{"formula": "rhombohedral Li1 Na1 Nb2 O6", "sg": "R3, No. 146", "xc": "SevenNet-l3i5 (machine-learned potential)", "formation enthalpy [eV/atom]": -2.44}
{"formula": "rhombohedral Br3 Cd2 Cs2 I3", "sg": "R3̄m, No. 166", "xc": "GGA-PBEsol", "formation enthalpy [eV/atom]": -1.23}
{"formula": "rhombohedral Co1 Rh1", "sg": "R3̄m, No. 166", "xc": "GGA-PBE", "formation enthalpy [eV/atom]": 0.07}
{"formula": "tetragonal La2 Sb1", "sg": "I4/mmm, No. 139", "xc": "vdW-DF2", "formation enthalpy [eV/atom]": -0.79, "lab value": "formation enthalpy = -293.8 kJ/mol (300 K, direct-reaction isoperibol calorimetry)"}
{"formula": "tetragonal Ga1 Si1", "sg": "I4̄m2, No. 119", "xc": "r2SCAN+rVV10", "remark": "doubtful: it includes the strain energy of another functional's geometry", "formation enthalpy [eV/atom]": 0.35}
{"formula": "tetragonal ScTaO₄ (scandium orthotantalate)", "sg": "P4̄m2, No. 115", "xc": "WC", "remark": "doubtful: it includes the strain energy of another functional's geometry", "formation enthalpy [eV/atom]": -3.36}
{"formula": "trigonal Mo1 Nb1 S1 Se3", "sg": "P3m1, No. 156", "xc": "r2SCAN+rVV10", "formation enthalpy [eV/atom]": -0.92}
{"formula": "orthorhombic Bi1 Fe1 O2 S1", "sg": "Pmm2, No. 25", "xc": "rev-vdW-DF2", "formation enthalpy [eV/atom]": -0.77}
{"formula": "TiSiC2", "sg": "P3m1", "xc": "MACE-MPA-0 (machine-learned potential)", "formation enthalpy [eV/atom]": -0.16}
{"formula": "EuMn6Sn4Ge2", "sg": "P6/mmm", "xc": "PBE+U", "formation enthalpy [eV/atom]": -0.12}
{"formula": "trigonal Al3 As2 Sb1", "sg": "P3m1, No. 156", "xc": "r2SCAN meta-GGA", "remark": "doubtful: it includes the strain energy of another functional's geometry", "formation enthalpy [eV/atom]": -0.47}
{"formula": "cubic Fe1 Ni3", "sg": "Fm3̄m, No. 225", "xc": "GGA-PBE", "formation enthalpy [eV/atom]": 0.02}